{"formula": "Li4OBr2", "sg": "I4/mmm", "case": "biaxial ε_∥ = +2%, (110) plane", "xc": "r2SCAN-L", "average volume per atom [Å^3/atom]": 15.3}
{"formula": "ordered ZnPbAs0.5PSb0.5", "sg": "P1", "xc": "PBEsol", "average volume per atom [Å^3/atom]": 26.2}
{"formula": "UFeSn", "sg": "P-62m", "xc": "PET-OMat-S (machine-learned potential)", "average volume per atom [Å^3/atom]": 19.2}
{"formula": "TiCoPtAl", "sg": "F-43m", "xc": "r2SCAN+rVV10", "average volume per atom [Å^3/atom]": 13.9}
{"formula": "ordered Hf0.75Zr0.25S2", "sg": "C2/m", "xc": "rev-vdW-DF2", "average volume per atom [Å^3/atom]": 22.9}
{"formula": "YFeIrSi2", "sg": "I-4m2", "case": "biaxial ε_∥ = -1%, (001) plane", "xc": "r2SCAN", "average volume per atom [Å^3/atom]": 15.5}
{"formula": "Si3Ge4", "sg": "C2/m", "case": "pressure: 1 GPa", "xc": "PBEsol", "average volume per atom [Å^3/atom]": 21.4}
{"formula": "C2H2N2S2", "sg": "Pbca", "experiment": "volume = 14.53 Å³/atom (296 K, diffraction)", "xc": "HSE06+D3(BJ)", "average volume per atom [Å^3/atom]": 14.0}
{"formula": "In6GaAs6Sb", "sg": "R3m", "case": "biaxial ε_∥ = +3.6%, (0001) plane", "xc": "PET-OMat-S (machine-learned potential)", "average volume per atom [Å^3/atom]": 31.4}
{"formula": "TiRu2MoN4", "sg": "P-3m1", "case": "pressure: 6 GPa", "xc": "r2SCAN", "average volume per atom [Å^3/atom]": 9.8}
{"formula": "BaSn", "sg": "R-3m", "experiment": "BaSn (Cmcm): volume = 38.53 Å³/atom (diffraction)", "xc": "PET-OMat-S (machine-learned potential)", "average volume per atom [Å^3/atom]": 41.7}
{"formula": "Au2Pb5", "sg": "R-3m", "xc": "WC", "average volume per atom [Å^3/atom]": 28.9}
{"formula": "ScGe2BiS5", "sg": "R3m", "xc": "LDA", "average volume per atom [Å^3/atom]": 21.2}
{"formula": "Fe2Rh5Pt", "sg": "I4/mmm", "xc": "PBEsol", "average volume per atom [Å^3/atom]": 13.5}
{"formula": "face-centered cubic Rh", "experiment": "volume = 13.75 Å³/atom (diffraction)", "xc": "r2SCAN", "average volume per atom [Å^3/atom]": 13.7}
{"formula": "Ni2Ag2In5Bi", "sg": "P3m1", "case": "at 0.5 GPa", "xc": "PBEsol", "average volume per atom [Å^3/atom]": 20.5}
{"formula": "ordered BaIn2.5Al1.5", "sg": "P-4m2", "case": "biaxial ε_∥ = -1.5%, (001) plane", "xc": "r2SCAN", "average volume per atom [Å^3/atom]": 26.9}
{"formula": "Mn2Co4SiGe", "sg": "P4/mmm", "case": "-1% biaxial strain in the (001) plane", "xc": "PBEsol", "average volume per atom [Å^3/atom]": 10.9}
{"formula": "Nb4CoPt3Al4", "sg": "Pm", "xc": "r2SCAN", "average volume per atom [Å^3/atom]": 15.5}
{"formula": "Li3O2", "sg": "R-3m", "xc": "PBEsol", "remark": "doubtful", "average volume per atom [Å^3/atom]": 14.0}
{"formula": "CuAlS2", "sg": "R3m", "experiment": "CuAlS2 (I-42d): volume = 18.57 Å³/atom (diffraction)", "xc": "r2SCAN", "average volume per atom [Å^3/atom]": 18.5}
{"formula": "Co2Ge", "sg": "Pnma", "case": "spins ferromagnetic", "xc": "r2SCAN", "remark": "doubtful", "average volume per atom [Å^3/atom]": 11.3}
{"formula": "AgZn2GaS4", "sg": "Ama2", "xc": "MACE-MPA-0 (machine-learned potential)", "average volume per atom [Å^3/atom]": 21.3}
{"formula": "Mo3Pt3Co2", "sg": "Pmm2", "xc": "PBEsol", "average volume per atom [Å^3/atom]": 14.0}
{"formula": "TaTiW2Mo2", "sg": "I4/mmm", "xc": "EAM (force field)", "average volume per atom [Å^3/atom]": 16.4}
{"formula": "CeN", "sg": "Fm-3m", "case": "biaxial ε_∥ = +1%, (111) plane", "experiment": "unstrained CeN (Fm-3m): volume = 15.73 Å³/atom (diffraction)", "xc": "MACE-MPA-0 (machine-learned potential)", "average volume per atom [Å^3/atom]": 16.3}
{"formula": "ordered Ga0.8Al0.2P", "sg": "I-4m2", "xc": "r2SCAN", "average volume per atom [Å^3/atom]": 20.3}
{"formula": "LaTlS2", "sg": "R-3m", "xc": "r2SCAN", "average volume per atom [Å^3/atom]": 29.4}
{"formula": "OsSb6O12", "sg": "R-3", "xc": "r2SCAN+D3(BJ)", "remark": "doubtful: two programs disagree under rev-vdW-DF2", "average volume per atom [Å^3/atom]": 14.9}
{"formula": "HfZr2VN4", "sg": "C2", "case": "non-spin-polarized", "xc": "PBEsol", "average volume per atom [Å^3/atom]": 11.0}
{"formula": "Ni2Cu3", "sg": "P-3m1", "xc": "r2SCAN", "average volume per atom [Å^3/atom]": 12.4}
{"formula": "tetragonal TlInTe2", "experiment": "volume = 32.28 Å³/atom (diffraction)", "xc": "LDA", "average volume per atom [Å^3/atom]": 30.8}